DFT results

The neutral point defect Ga(Mg) in MgZrGa6 in P4/mmm (pure-element reservoirs, 32-atom supercell) was studied in HSE06 hybrid DFT (remark: doubtful: it includes the strain energy of another functional's geometry), where its formation energy equals 0.71 eV. When EuAl2Ge2 (P-3m1) is measured, the volume is 22.51 Å³/atom (293 K, diffraction). EuAl2Ge2 in P-3m1 was studied in PET-OMat-S (machine-learned potential), where its volume equals 22.4 Å³/atom. The neutral point defect H(i) in ordered In0.75Ga0.25N in I-42m (32-atom host supercell) was studied in BLYP+D3, where its theoretical gap between filled and empty levels equals 0.000 eV. The (0 0 1) face of LuSn2 in Cmcm (8.5-Å-thick slab) was studied in HSE12 (remark: doubtful: it includes the strain energy of another functional's geometry), where its surface energy equals 0.94 J/m2. The point defect Fe(Cu) in Pt7Cu2 in P-31m (sublattice concentration 1/6) was studied in DFT (PBEsol), where its density of states within about 0.4 eV of the Fermi level equals 1.031 states/eV per atom, its spin polarisation near the Fermi level equals -4.88 %, its net spin moment of the cell equals 4.764 μB and its largest spin moment on one atom equals 3.330 μB. Within r2SCAN meta-GGA, the point defect Hf(V) (site 1 of 2) in SrNb2V2O11 in Cm (sublattice concentration 1/4) is found to have a net spin moment of the cell of 1 μB. Within HSE06 hybrid DFT, the neutral point defect Vac(Fe) (next to 2 Fe, 2 Mn and 8 Ni) in Mn2Fe4PdNi5 in P2/m (pure-element reservoirs, 24-atom supercell) (remark: doubtful: it includes the strain energy of another functional's geometry) is found to have a formation energy of 1.10 eV. Within rMGGAC, 1T-palladium diselenide is found to have a density of states within about 0.2 eV of the Fermi level of 0.343 states/eV per atom and a mean Fermi velocity of 4.643 10⁵ m/s. The point defect Pd(Ir) in NbIr in P4/mmm (sublattice concentration 1/16) was studied in r2SCAN meta-GGA, where its lattice constant a equals 2.857 Å, its lattice constant c equals 3.883 Å, its mean distance from the doped site to its 12 nearest neighbours equals 2.845 Å and its change in volume per atom equals 0.126 %. The (1 0 0) face of CaMgIn in P4/nmm (13.3-Å-thick slab) was studied in r2SCAN meta-GGA, where its mean distance to the nearest neighbour equals 3.080 Å, its distance between the film's outermost nuclei equals 11.01 Å and its shortest distance between two atoms equals 2.973 Å. A thin film exposing the (11-20) face of AgCu2 (t_film ≈ 8 Å, surface ∥ parent {211}_cubic) was studied in r2SCAN meta-GGA, where its density of states within about 0.2 eV of the Fermi level equals 0.288 states/eV per atom. Within r2SCAN meta-GGA, the (001) surface of YFe4Sn6 in I-42m (14.1 Å film) is found to have a surface energy of 0.72 J/m2. The neutral point defect Si(Ge) (site 2 of 6) in Ge11Si in P1 (36-atom host supercell, Ge-rich regime) was studied in DFT (PBEsol), where its formation energy equals -0.03 eV. Within HISS, Sc6PAs5 in C2/m is found to have a density of states within about 0.4 eV of the Fermi level of 0.065 states/eV per atom. Within DFT (PBEsol), Ba3Zn4Ga2 in C2/m (remark: doubtful: the cells may differ in a second way, such as a distortion that only some of them made, so their differences needn't come from the stated change) is found to have a lattice constant a of 11.95 Å, a lattice constant b of 4.551 Å and a lattice constant c of 9.159 Å. Within r2SCAN+SOC, the (0 1 0) face of Ta4Pd in Fmmm (4.5-Å-thick slab) is found to have a work function of 4.56 eV. ordered Al0.5In0.5Bi2Se4 in P2/m was studied in HSE06 hybrid DFT (remark: doubtful: it includes the strain energy of another functional's geometry), where its formation energy equals -0.37 eV/atom. Within HSE06 hybrid DFT, a neutral S-on-Al antisite in AlSnS2 in R-3m (28-atom cell, from the pure elements) (remark: doubtful: it includes the strain energy of another functional's geometry) is found to have a formation energy of 4.92 eV. The (0 1 0) face of ordered Mg0.5Cd0.5Te in Cm (4.6-Å-thick slab) was studied in PET-OMAD-S+D3(BJ) (machine-learned potential), where its surface energy equals 0.46 J/m2. Within HSE06+D3(BJ), the point defect Sb(Sn) in SnPt2S4Se2 in P3m1 (sublattice concentration 1/4) is found to have a theoretical gap between filled and empty levels of 0.000 eV. The point defect Bi(S) (4-fold site) in Li5PS4Cl2 in Amm2 (doped with 6.25% bismuth) was studied in DFT (PBEsol), where its largest spin moment on one atom equals 0.261 μB. Within SevenNet-0 (machine-learned potential), the (11-20) face of MgVN2 in R-3m (7.2-Å-thick slab) is found to have a surface energy of 1.25 J/m2. Within PET-MAD-S 1.6 (machine-learned potential), the (1 0 0) face of FrAsSe3 in P21 (14.8-Å-thick slab) is found to have a surface energy of 0.35 J/m2. A sheet of ThSe2Cl2 in C2/m (3 layers) was studied in r2SCAN+rVV10, where its theoretical smallest direct gap equals 1.617 eV.